compound	space group	system	theory	remark	result	experiment
SrCaNBr	R-3m	-	r²SCAN	-	ε_s 13.2	-
Sr2Mg3AsP7	Cm	-	r²SCAN	-	ε_∞ (isotropic average) 9.490; zero-frequency electronic refractive index (directional average) 3.081	-
Al2Se5	I4/m	-	r²SCAN	-	elastic constant C13 14.65 GPa; elastic constant C33 97.80 GPa; elastic constant C44 21.80 GPa; Poisson's ratio (Hill) 0.129; polycrystalline longitudinal sound velocity 3.664 km s⁻¹; polycrystalline transverse sound velocity 2.392 km s⁻¹	-
AlTe	Fm-3m	-	WC	-	N(E) within ~0.2 eV of E_F 0.459 states/eV per atom; avg. Fermi velocity v_F 9.556 10⁵ m/s	-
Y4OS3	Cmmm	-	PBEsol	-	Hill-averaged shear modulus G_H 58.69 GPa; VRH-averaged elastic modulus E 149.5 GPa; Poisson's ratio (Hill) 0.273; polycrystalline longitudinal sound velocity 6.017 km s⁻¹; polycrystalline transverse sound velocity 3.360 km s⁻¹; Debye temperature from elastic constants 419.8 K	-
AlBrI2	P-1	-	rVV10	-	lowest optical-branch frequency at the BZ center (negative for an imaginary mode) 26.48 cm^-1	-
NiCuSb2	P-3m1	(11-20) in-plane biaxial strain of +1%	HSE06	-	lowest optical-branch frequency at the BZ center (negative for an imaginary mode) 105.8 cm^-1	-
Cu2Se	P43212	-	PBEsol	-	mean atomic volume 15.8 Å³/atom	Cu2Se (F-43m): volume 16.60 Å³/atom (diffraction)
Ga2AlN3	I-4m2	+0.8% [110] uniaxial strain	PBEsol	-	mean atomic volume 11.1 Å³/atom	-
RbNaOsO4	I-4	-	MACE-MPA-0 (machine-learned potential)	-	elastic constant C44 4.32 GPa; Poisson's ratio (Hill) 0.359; polycrystalline longitudinal sound velocity 3.000 km s⁻¹; polycrystalline transverse sound velocity 1.406 km s⁻¹; Debye temperature from elastic constants 167.8 K	-
LaCoSn5	P4/mmm	-	r²SCAN	without LO-TO splitting	top zone-centre optical mode 164 cm^-1	-
RbKMg2As2	P4mm	-	PET-OMat-S (machine-learned potential)	-	lowest optical-branch frequency at the BZ center (negative for an imaginary mode) 73.57 cm^-1	-
27R-SiC	R3m	+1.6% biaxial strain in the (0001) plane	PBEsol	-	mean atomic volume 10.6 Å³/atom	unstrained SiC (27-layer polytype, R3m): volume 10.34 Å³/atom (diffraction)
GeBi4Te7	P-3m1	-2.4% [11-20] uniaxial strain	GLLB-SC	-	calculated lowest direct bandgap 1.037 eV	unstrained GeBi4Te7 (layered, alternating Bi2Te3 quintuple and GeBi2Te4 septuple layers, PbBi4Te7 type, P-3m1): band gap 0.17 eV (single crystal, 23 K, ARPES)
Ag2TiCrS4	P2/m	-	r²SCAN	doubtful	ρ 4.705 g/cm^3; nearest-neighbor distance averaged over all atoms 2.387 Å; cell parameter a 6.014 Å; lattice constant b 3.491 Å; unit cell dimension c 7.694 Å; β angle of the conventional unit cell 104.1 degrees	-
HgInF5	Cmcm	-	r²SCAN	-	mean atomic volume 14.4 Å³/atom	-
LaH2Br	R-3m	-	PET-MAD-S 1.6+D3(BJ) (machine-learned potential)	-	mean atomic volume 18.5 Å³/atom	-
K2RbTlI4	P2/m	-	PBEsol	doubtful	directional harmonic mean hole mass ⟨1/m_h*⟩⁻¹ 1.977 mₑ	-
InSbSe3	Cmc21	+3% [100] uniaxial strain	r2SCAN+D4	-	strain energy E_s 5.012 meV per atom; uniaxial normal stress (compression negative) 1.935 GPa	-
NbNi4	I4/m	-	HSE06	-	mean atomic volume 11.7 Å³/atom	-
WPt2Ni2	C2/m	-	PBEsol	-	mean atomic volume 13.2 Å³/atom	-
Al5As4Sb	I-4	-	HSE06	-	calculated band gap E_g 1.99 eV	-
K2NaH3F6	C2/m	-	PET-MAD-S 1.6 (machine-learned potential)	-	mean atomic volume 14.9 Å³/atom	-
AgGaSTe	I212121	-	MACE-MPA-0 (machine-learned potential)	-	ΔH_f -0.37 eV atom⁻¹	-
Cu2GeCl6	R-3	-	PET-OMat-S+D3(BJ) (machine-learned potential)	without LO-TO splitting	top zone-centre optical mode 292 cm^-1	-
Hf2InN	R-3m	-	HSE03	-	mean atomic volume 16.8 Å³/atom	-
Hg3Cd2Se5	R3m	fixed Hg3Zn2Se5 cell	r2SCANh	-	calculated band gap E_g 0.43 eV	-
SiO2	C2221	-	PBEsol0	-	calculated lowest direct bandgap 8.230 eV	SiO2 (P42/mnm): optical gap 8.75 eV (single crystal, 290 K, optical absorption threshold)
AlGaP2O8	C2	-	r2SCAN0+SOC	-	calculated band gap E_g 8.13 eV	-
Sr2ZnCdO2Se2	Cm	fixed Sr2ZnCdO2Te2 cell	r2SCAN+D3(BJ)	-	calculated lowest direct bandgap 1.912 eV	-
Al3B2N5	R3m	-	PBEsol	-	lowest optical-branch frequency at the BZ center (negative for an imaginary mode) 130.9 cm^-1	-
Ti4WCo3	P4/mmm	-	EAM (force field)	-	bulk elastic modulus 146 GPa	-